DFT results

| formula | space group | case | functional | remark | result | measured |
|---|---|---|---|---|---|---|
| yttrium dihydride | Fm-3m | using the LaH2 cell parameters | DFT-PBEsol | - | density of states N(E) averaged over approximately EF ± 0.2 eV 0.281 states/eV per atom; ⟨vF⟩ 5.539 10⁵ m/s | - |
| hafnium diselenide | - | isolated sheet | DFT-PBE | - | mean nearest-neighbour distance 2.685 Å; geometric thickness (center to center of the outermost atoms) 3.146 Å; lattice parameter a 3.768 Å; Se-site bond length averaged over the 3 nearest neighbours 2.685 Å | - |
| Rb5CuSe3 | P-62m | +1% biaxial strain in the (11-20) plane | DFT-PBE | doubtful | mh* (harmonic average over directions) 2.788 m_e | - |
| Cr4FeO14Sr5 | P-3m1 | - | PBE+U | - | lattice parameter a 5.666 Å; unit-cell parameter c 11.78 Å | - |
| Cs2Se3 | Cmc21 | - | DFT-PBE | - | mh* (harmonic average over directions) 2.538 m_e | - |
| copper tungsten sulfide | - | isolated sheet, uniaxial strain of +2% in the sheet plane, transverse to the shortest primitive vector | PW91+U | - | effective mass of electrons 1.24 m_e | - |
| Mo3W | Pmma | - | DFT-PBEsol | - | lattice parameter a 3.138 Å; unit cell dimension b 4.438 Å; unit-cell parameter c 8.878 Å; ρ 12.67 g/cm³; mean nearest-neighbour distance 2.715 Å | - |
| Al2AsP | R3m | ε_biax = +2% in the (0001) plane | DFT-PBEsol | - | volume per atom 22.3 A^3/atom | - |
| Hf2NiCu | Amm2 | - | WC | - | density of states N(E) averaged over approximately EF ± 0.2 eV 0.962 states/eV per atom; ⟨vF⟩ 2.180 10⁵ m/s | - |
| Co2Fe5Ni3 | P4/mmm | +1.12% shear deformation between [001] and [110] | DFT-PBEsol | - | net magnetic moment μ 1.74 μB/atom | - |
| Hf2O8ScTa | I-4 | ε_biax = +2% in the (001) plane | DFT-PBEsol | - | volume per atom 11.1 A^3/atom | - |
| GaSeTeTl | Fmmm | - | PW91 | - | effective mass of electrons 0.53 m_e | - |
| Pt2SSe3 | C2/m | - | GFN1-xTB (tight binding) | - | volume per atom 18.7 A^3/atom | - |
| rock-salt HfN | Fm-3m | - | DFT (LDA) | - | bulk modulus K 306 GPa | bulk modulus = 260 GPa |
| HfO6SnSr2 | I4/m | ε_biax = -3% in the (001) plane | DFT-PBEsol | - | strain component in the direction normal to (001) 1.992 % | - |
| Cd3Hg3SSe5 | P3m1 | - | DFT-PBE | - | bulk modulus K 44 GPa | - |
| TcN | P63/mmc | +2.4% biaxial strain in the (0001) plane, other dimensions held | CHGNet 0.3.0 (machine-learned potential) | - | energy relative to the unstrained structure 19.52 meV per atom; avg. in-plane stress (+ = tension) 12.68 GPa | - |
| Pb3CGe2 | I-4m2 | - | DFT (LDA) | - | lowest q = 0 optical phonon frequency ν_opt (minus sign if imaginary) 25.07 1/cm | - |
| O2PbSV | P4/mmm | P = 6 GPa | DFT-PBE | - | volume per atom 14.3 A^3/atom | - |
| Cs6S6SnZn | Cm | - | DFT-PBE | - | volume per atom 37.8 A^3/atom | - |
| w-boron nitride | - | - | rVV10 | - | bulk modulus K 362 GPa | bulk modulus = 400 GPa (wurtzite, 300 K) |
| SeTeV | - | isolated sheet, using the MoSeTe cell parameters | HSEsol | - | net magnetic moment μ 0.33 μB/atom | - |
| Nb3P4Ta | C2 | - | DFT (r2SCAN) | doubtful: it includes the strain energy of another functional's geometry | heat of formation -1.08 eV per atom | - |
| O3SiSn | P2/c | - | DFT-PBEsol | - | effective mass of electrons 0.35 m_e | - |
| rock-salt lanthanum monosulfide | - | - | r²SCAN+D4 | - | density of states N(E) averaged over approximately EF ± 0.2 eV 0.546 states/eV per atom; ⟨vF⟩ 7.307 10⁵ m/s | - |
| Ba2O6SnTi | P4/mmm | - | DFT-PBE | - | lowest q = 0 optical phonon frequency ν_opt (minus sign if imaginary) -307.1 1/cm; mean high-frequency relative permittivity 5.459 | - |
| strontium manganite | P63/mmc | alternating spin-up and spin-down (0001) planes | PBE+U | doubtful: it includes the strain energy of another functional's geometry | ΔE vs. FM start -77.39 meV per Mn atom | - |
| In3Ga2AsSb4 | R3m | -0.8% biaxial strain in the (0001) plane | MACE-MPA-0 (machine-learned potential) | - | energy relative to the unstrained structure 1.229 meV per atom; avg. in-plane stress (+ = tension) -0.762 GPa | - |
| iron monoboride | Pnma | ε_biax = -2% in the (010) plane | DFT-PBEsol | - | density of states N(E) averaged over approximately EF ± 0.2 eV 0.814 states/eV per atom; spin polarization ratio near the Fermi energy -79.90 %; maximum local spin moment 1.111 μB; avg. in-plane stress (+ = tension) -6.134 GPa | unstrained FeB (Pnma): ordered moment = 1.1 μB (for Fe, 4 K, magnetisation) |
| CaIn4La3 | I4mm | - | DFT-PBEsol | - | heat of formation -0.54 eV per atom | - |
| Ge3SeTe2 | P-3m1 | - | DFT (r2SCAN) | - | lattice parameter a 4.142 Å; unit-cell parameter c 10.11 Å; ρ 6.100 g/cm³; mean nearest-neighbour distance 2.907 Å | - |
| Co6NbTa | P4/mmm | - | DFT-PBEsol | - | volume per atom 11.6 A^3/atom | - |